Simulation summary

* Sr3Au2Al2O5 (I2_13), temperature: 300: Boltzmann equation in r²SCAN isotropic average of the lattice thermal conductivity tensor at 300 K (Boltzmann transport, r2SCAN meta-GGA) 0.79 W/mK, lattice thermal conductivity along the least conductive direction at 300 K (BTE, r2SCAN) 0.79 W/mK, max-to-min anisotropy ratio of the phonon thermal conductivity at 300 K from r²SCAN BTE calculations 1.00, mode-averaged phonon linewidth normalized by frequency at 300 K with the r2SCAN meta-GGA 5.7 %, ratio of coherence conductivity κc to total lattice thermal conductivity κL at 300 K (BTE with the r2SCAN functional) 49.00 %
* Fe3Sb (Pm-3n): r2SCAN shear modulus 34 GPa, Young modulus 95 GPa
* vanadium dioxide(M1), temperature: 300: r²SCAN+U (remark: without scattering by spins) r2SCAN+U Boltzmann-transport lattice thermal conductivity κl along the highest-κ direction at 300 K 6.26 W/mK, average lattice thermal conductivity of the isotopically pure crystal at 300 K (BTE, r2SCAN+U) 5.67 W/mK, κL along a at 300 K (BTE, r2SCAN+U) 6.22 W/mK, r2SCAN+U phonon thermal conductivity in the b direction at 300 K from the Boltzmann transport equation 5.24 W/mK, lattice thermal conductivity along the c axis at 300 K (BTE, r2SCAN+U) 5.58 W/mK; vs observed: thermal conductivity 3.5 W/(m K) (polycrystal, 99% dense, 295 K, laser flash)
* TmZrPtAgSn2 (R3m): r²SCAN+rVV10 formation energy -0.84 eV per atom